Simulation summary

G0W0 from r2SCAN run on Sb3AsS6 (Pmc21), start: r²SCAN finished: min. Eg^dir (G0W0, r2SCAN start) = 1.52 eV, smallest vertical gap minus band gap by single-shot GW on r2SCAN orbitals = 0.03 eV
r2SCAN run on Sn3Au8Sr2Ba (Pnnm), slab: large finished: energy of adsorption of COOH (r²SCAN meta-GGA) = -1.43 eV
r2SCAN run on WNb3(211) slab (Fm-3m) finished: E_surf = 2.8 J/m2
r2SCAN+rVV10 run on AlZr3O (Cmcm) finished: incompressibility = 149 GPa
r2SCAN run on IrZrAs (Pnma), NM calculation finished: ρ = 11.93 g/cm^3, cohesion energy = 6.20 eV/atom, DOS(EF) = 0.132 per eV per atom
r2SCAN+U run on Fe8AsO32P7(10-2) slab (P1) finished: E_surf = 0.5 J/m2
G0W0 from r2SCAN (with r2SCAN's spin-orbit coupling added) run on ordered ZnSe0.8S0.2 (R3m) finished: calculated G0W0+SOC direct–fundamental gap difference = 0.00 eV
r2SCAN run on PtScY2 (Pnma) finished: net magnetization = 0.0 μ_B/atom
r2SCAN+rVV10 run on PdCa3N(110) slab (Pm-3m) finished: E_surf = 0.9 J/m2
r2SCAN run on BiInTi6(321) slab (Pm-3) finished: E_surf = 1.7 J/m2
r2SCAN run on AlTa16C8As7 (P-6m2) finished: E_f = -0.6 eV/atom
r2SCAN run on Ga5Bi3O12 (Ia-3d) finished: cell volume per atom = 12 Å³/atom
r2SCAN run on Mg2BaO3 (P-3m1) finished: incompressibility = 116 GPa
HSE06 with spin-orbit coupling where it matters, at 300 K run on SnTi2O6 (P-31m) finished: density of states effective mass for electrons mde with the HSE06 hybrid functional = 1.30 m_0
r2SCAN run on Zr2SiAsSe2 (P-4m2) finished: surface energy for the energetically favored orientation and termination = 0.07 J/m2, work function ϕ of the energetically favoured termination of the easiest-to-form crystal face = 4.62 eV
r2SCAN, against HSE06's band edges run on polar orthorhombic ZrO2, Ag-for-Zr substitution finished: donor depth below Ec = 4.71 eV, acceptor energy level EA measured from the top of the valence band = 1.30 eV
r2SCAN+U run on 4H-MnSrO3 finished: incompressibility = 140 GPa [experiment: bulk modulus = 115.6 GPa (4-layer polytype, powder, synchrotron XRD in diamond anvil cell)]
PBEsol run on BiIn2(0001) slab (P63/mmc) finished: work function φ = 4.0 eV
r2SCAN with the RPA's correction run on TaTi7C8 (Fm-3m), neutral C vacancy finished: RPA-corrected E_vac (most electronegative element) = 0.59 eV
r2SCAN+U run on Mn2Li2Si4O11 (P-1) finished: incompressibility = 78 GPa
r2SCAN+rVV10 run on TaBa2S4 (I4/mmm) finished: ρ = 5.39 g/cm^3, signed distance to the hull of all other phases (positive above) = 29 meV/atom, cohesion energy = 5.53 eV/atom, DOS(EF) = 0.28 per eV per atom
r2SCAN run on SnSr2(001) slab (Pnma) finished: ionization energy = 2.6 eV
r2SCAN, against HSE06's band edges run on Mo3Bi2O12 (P21/c), Ca-for-Bi substitution finished: acceptor energy level EA measured from the top of the valence band = 0.48 eV
HSE06 run on Bi4Mn3ScO12 (C2) finished: calculated direct band gap = 2.71 eV, ρ = 8.02 g/cm^3, signed distance to the hull of all other phases (positive above) = 47 meV/atom